DFT results

r2SCAN run on monoclinic LaO4Ta (P2/c), -0.5% uniaxial strain along [001] finished: electron band mass = 1.60 mₑ
PET-MAD-S 1.6 (machine-learned potential) run on wurtzite GaAs (P63mc) finished: V/N = 22.8 Å³/atom; vs measured: GaAs (F-43m): volume = 22.59 Å³/atom (diffraction)
r2SCAN run on tetragonal Pb3Si (P-4m2) finished: mean density of states in a window of roughly ±0.2 eV centred on E_F = 0.228 states/eV per atom, Fermi velocity averaged over the Fermi surface = 6.620 10⁵ m/s, arithmetic mean of the Voigt and Reuss shear moduli = 11.28 GPa, modulus of elasticity (Hill average) = 30.67 GPa, elastic stiffness constant C11 = 53.10 GPa, elastic stiffness constant C12 = 25.49 GPa
HSE03 run on Na8Ti3SnO12 (C2), at 8 GPa finished: theoretical minimum direct energy gap = 4.646 eV
PBE+D3 run on AuBr (I41/amd), at 2 GPa finished: electron band mass = 0.65 mₑ
PET-OMat-S (machine-learned potential) run on beta-Mo2O8Zr, -1.5% biaxial strain in the (010) plane finished: V/N = 13.5 Å³/atom; vs measured: unstrained Mo2O8Zr (C2/c): volume = 13.00 Å³/atom (diffraction)
PET-OMat-S (machine-learned potential) run on Fe5Co3PtNi (Amm2) finished: compression modulus = 155 GPa
GFN1-xTB (tight binding) run on cubic NV (Fm-3m), at 9 GPa finished: V/N = 7.9 Å³/atom; vs measured: NV (Fm-3m) at ambient pressure: volume = 8.79 Å³/atom (diffraction)
r2SCAN run on tetragonal GeSc2Se2Te2 (I-4m2), -1% biaxial strain in the (001) plane finished: V/N = 25.8 Å³/atom
HSE06@PBE run on cubic ordered K0.25Li1.75O (P-43m) finished: theoretical minimum direct energy gap = 5.607 eV
PET-OMat-S (machine-learned potential) run on fluorite-type Al2Cu finished: V/N = 16.0 Å³/atom; vs measured: Al2Cu (I4/mcm): volume = 14.96 Å³/atom (diffraction)
revPBE run on rhombohedral C2Mo3P (R32), -1% biaxial strain in the (0001) plane finished: mean density of states in a window of roughly ±0.2 eV centred on E_F = 0.295 states/eV per atom
PBE run on Se2Sn, two-dimensional crystal, +3% biaxial strain in its plane finished: electron affinity = 5.62 eV
PBE run on monoclinic ordered Zr0.5Ti0.5GeSi (P2) finished: V/N = 16.4 Å³/atom
GW (G0W0@PBE) run on rock-salt SrSe (Fm-3m) finished: theoretical minimum direct energy gap = 4.220 eV; vs measured: smallest direct gap = 4.47 eV (NaCl structure, 2 K, at X)
TPSS run on rocksalt OZn finished: theoretical minimum direct energy gap = 2.089 eV; vs measured: OZn (wurtzite, P63mc): band gap = 3.2 eV
optB88-vdW run on monoclinic NiSi4Zr3 (Pm), at 7.5 GPa finished: V/N = 16.1 Å³/atom
PBEsol run on trigonal STe2Zn3 (P-3m1) (remark: doubtful: it includes the strain energy of another functional's geometry) finished: ΔH_f = -0.23 eV/atom
r2SCAN run on YCl3 (P63/m), at 3 GPa finished: theoretical minimum direct energy gap = 4.683 eV
PBE run on trigonal AsGa2N (P3m1), -0.5% biaxial strain in the (10-10) plane finished: c-axis length = 6.067 Å, crystallographic density D_x = 5.482 g/cc, average nearest-neighbour interatomic distance = 2.112 Å, distance from gallium to the closest atom in its first coordination shell = 1.967 Å, largest Ga–ligand distance in the first coordination shell = 2.169 Å, ε_⊥ (normal to the (10-10) plane) = 0.423 %
r2SCAN run on orthorhombic Bi2Sr2Zn (Ibam), +1.2% uniaxial strain along [001] finished: lattice parameter a = 7.020 Å, unit-cell parameter b = 13.83 Å, c-axis length = 7.002 Å, crystallographic density D_x = 6.434 g/cc, average nearest-neighbour interatomic distance = 3.012 Å, distance from bismuth to the closest atom in its first coordination shell = 2.834 Å
PBE+U run on Gd3InP3 (Pnma) finished: V/N = 24.0 Å³/atom
PBEsol run on tetragonal Co2O6SrZr (P4/mmm), at 9 GPa finished: (V − V_0)/V_0 = -3.684 %
PBE+D3(BJ) run on monoclinic AsP2 (C2/m) finished: mean density of states in a window of roughly ±0.4 eV centred on E_F = 0.358 states/eV per atom, energy relative to the P21/m phase = -71.98 meV per atom
r2SCAN run on Ta2Nb2VMoN6 (P-6) finished: V/N = 11.0 Å³/atom
PBE run on orthorhombic GeSe2 (Fdd2), +0.75% biaxial strain in the (001) plane finished: largest Ge–ligand distance in the first coordination shell = 2.409 Å
PBE run on trigonal MoN2Nb (P-3m1), +2% biaxial strain in the (11-20) plane finished: mean density of states in a window of roughly ±0.2 eV centred on E_F = 0.439 states/eV per atom, E_strained − E_unstrained = 17.02 meV per atom, average in-plane stress (tensile positive) = 12.29 GPa
PBE+U run on monoclinic CaCoO7V2 (P2_1) finished: ΔH_f = -2.36 eV/atom
r2SCAN run on orthorhombic Fe2Mn (Fmmm), -3% biaxial strain in the (001) plane finished: net magnetic moment μ = 1.81 Bohr magnetons per atom
r2SCAN run on rhombohedral ordered Sn0.0625Ge0.1875Si0.75 (R3m), +1.5% biaxial strain in the (0001) plane finished: E_strained − E_unstrained = 5.969 meV per atom, average in-plane stress (tensile positive) = 2.964 GPa
PBEsol run on HfZr2N3 (P-6m2), +1% biaxial strain in the (0001) plane, other dimensions held finished: theoretical band gap E_g = 0.00 eV
PBE+D3(BJ) run on rhombohedral ordered In0.5Ga0.5S (R3m) finished: V/N = 23.7 Å³/atom